Within r2SCAN, NbRuPt2 (P4/mmm) is found to have a crystal density of 16.02 g/cm^3, an average nearest-neighbour interatomic distance of 2.732 angstrom, a unit-cell parameter a of 3.863 angstrom, a cell length c of 4.057 angstrom and an average Pt-site bond length (12 nearest neighbors) of 2.778 angstrom.

Na$_2$CdOTe (P4/mmm) was studied in GW (G₀W₀@r2SCAN) (remark: doubtful), where its calculated energy band gap equals 0.56 eV.

K$_2$PdBr$_4$ (I4/mmm) was studied in r2SCAN, where its ε$_s$ equals 5.1.

Within PBEsol, Zr$_2$Pt$_2$AlSb (I$\bar{4}$2d) is found to have a B$_0$ of 146 GPa.

La2CSe (P63/mmc) was studied in HSE06, where its formation energy per atom equals -1.15 eV/atom.

Cs$_2$K$_3$NaH$_4$F$_2$ (C2) (+1.5% biaxial strain in (001), no Poisson relaxation) was studied in r2SCAN, where its average nearest-neighbour interatomic distance equals 2.580 angstrom, its min. Na–1NN distance equals 2.303 angstrom and its longest Na bond length in the first coordination shell equals 2.492 angstrom.

Experiment gives Te (P3121) a highest zone-centre phonon of 141.2 cm⁻¹ (powder, Raman). Within LDA, Te (P4$_1$) (remark: without LO-TO splitting) is found to have a maximum zone-center phonon frequency (no LO-TO splitting) of 151 cm⁻¹.

In experiments on unstrained V2O5 (Pmmn), the electronic permittivity is 4 and the refractive index is 2.42. α-V$_2$O$_5$ (Pmmn) (under biaxial strain of +1% in the (001) plane) was studied in PBEsol, where its lowest Γ-point phonon frequency excluding acoustic modes (imaginary reported as negative) equals 62.92 cm⁻¹, its average ε$_∞$ equals 5.670 and its isotropically averaged refractive index n(λ → ∞) equals 2.381.

γ-InSe (R3m) (under biaxial strain of +1.2% in the (0001) plane) was studied in rev-vdW-DF2, where its strain energy equals 1.665 meV/atom and its direction-averaged in-plane stress σ$_{ip}$ (positive for tension) equals 0.790 GPa.

Within PET-OMAD-S (machine-learned potential), CuAgZnGeS4 (I-4) is found to have a volume of 19.5 Å³ per atom.

Experimentally, ZnS0.4Se0.6 (alloy, F-43m) has a band gap of 2.83 eV (film, optical transmittance). Zn$_5$S$_2$Se$_3$ (R3m) was studied in M08-HX, where its calculated energy band gap equals 5.12 eV.

B19 WIr (under biaxial strain of +0.8% in the (001) plane) was studied in PBEsol (remark: without LO-TO splitting), where its maximum zone-center phonon frequency (no LO-TO splitting) equals 188 cm⁻¹.

Within PBEsol, BaAlGaTe$_4$ (P$\bar{4}$2m) is found to have a CBM effective mass of 0.24 m_0.

Sc$_4$SnC$_2$Se (P$\bar{6}$m2) was studied in LDA, where its formation energy per atom equals -1.00 eV/atom.

Within HSE06, Ag$_2$BaSrSb$_2$ (P$\bar{4}$m2) (using the Na$_2$BaSrSb$_2$ cell parameters) is found to have a calculated energy band gap of 0.79 eV.

Within LDA, SrCaSn (Pnma) is found to have a formation energy per atom of -0.82 eV/atom.

Within PBEsol, YScCuAg (P4mm) (using the YScAuAg cell parameters) is found to have a calculated energy band gap of 0.00 eV.

Ca$_2$AuMg (P4/mmm) was studied in HSE06, where its DOS within ~0.2 eV of E$_F$ equals 0.641 states/eV per atom and its mean magnitude of the group velocity on the Fermi surface equals 6.095 10⁵ m/s.

HfZr$_5$Rh$_4$Cu$_2$ (I4mm) (under biaxial strain of +3% in the (110) plane) was studied in HSE06, where its DOS within ~0.4 eV of E$_F$ equals 0.634 states/eV per atom, its strain energy equals 9.963 meV/atom and its direction-averaged in-plane stress σ$_{ip}$ (positive for tension) equals 2.525 GPa.

VMnGa (I4mm) (uniaxial [001] strain of +1.5%, laterally clamped) was studied in HSE06 (remark: without LO-TO splitting), where its maximum zone-center phonon frequency (no LO-TO splitting) equals 393 cm⁻¹.

Within LDA, CuTlSe2 (P-4m2) is found to have an elastic stiffness constant C$_{44}$ of 28.83 GPa, a Poisson's ratio (Voigt–Reuss–Hill average) of 0.360, a longitudinal sound velocity v$_l$ (polycrystalline) of 3.526 km s⁻¹, an isotropic aggregate V$_S$ of 1.650 km s⁻¹ and a Debye temperature derived from elastic moduli of 191.1 K.

Within PET-OMat-S+D3(BJ) (machine-learned potential), P$_2$S$_3$ (Pnma) (remark: without LO-TO splitting) is found to have a maximum zone-center phonon frequency (no LO-TO splitting) of 521 cm⁻¹.

zincblende SiGe (+2.25% [110] uniaxial strain) was studied in PBEsol, where its strain energy equals 4.583 meV/atom and its uniaxial stress (+ tensile, − compressive) equals 3.098 GPa.

Within rev-vdW-DF2, Cs2SrZn2Se3S (Cm) (remark: doubtful: it includes the strain energy of another functional's geometry) is found to have a formation energy per atom of -1.24 eV/atom.